{"compound": "orthorhombic SnSi2Ge3", "space_group": "Imm2", "system": "(001) plane strained biaxially by +1.2%", "method": "SevenNet-0 (machine-learned potential)", "atomic volume [Å³ per atom]": 24}
{"compound": "trigonal PbSi2CGe2", "space_group": "P3m1", "method": "PET-MAD-S 1.6 (machine-learned potential)", "atomic volume [Å³ per atom]": 19}
{"compound": "orthorhombic HfCO4", "space_group": "Pmmm", "system": "at 5 gigapascals", "method": "DFT (PBEsol)", "atomic volume [Å³ per atom]": 10}
{"compound": "tetragonal Ni2LaGe2", "space_group": "I4/mmm", "system": "under uniaxial strain of -0.5% in the [001] direction", "method": "PET-OMat-S (machine-learned potential)", "atomic volume [Å³ per atom]": 18}
{"compound": "orthorhombic TiMnO4", "space_group": "Cmmm", "system": "(100) plane strained biaxially by +2.4%", "method": "DFT-LDA", "atomic volume [Å³ per atom]": 10}
{"compound": "orthorhombic ordered KAuI1.5Br1.5", "space_group": "Fmm2", "method": "DFT (PBE)", "atomic volume [Å³ per atom]": 40}
{"compound": "Ge3Si", "space_group": "P3m1", "method": "SevenNet-0 (machine-learned potential)", "atomic volume [Å³ per atom]": 23}
{"compound": "orthorhombic barium zinc fluoride", "space_group": "Cmc2_1", "system": "under uniaxial strain of -0.5% in the [100] direction", "method": "CHGNet 0.3.0 (machine-learned potential)", "atomic volume [Å³ per atom]": 16, "observed": "unstrained BaZnF4 (Cmc21): volume 14.72 Å³/atom (113 K, diffraction)"}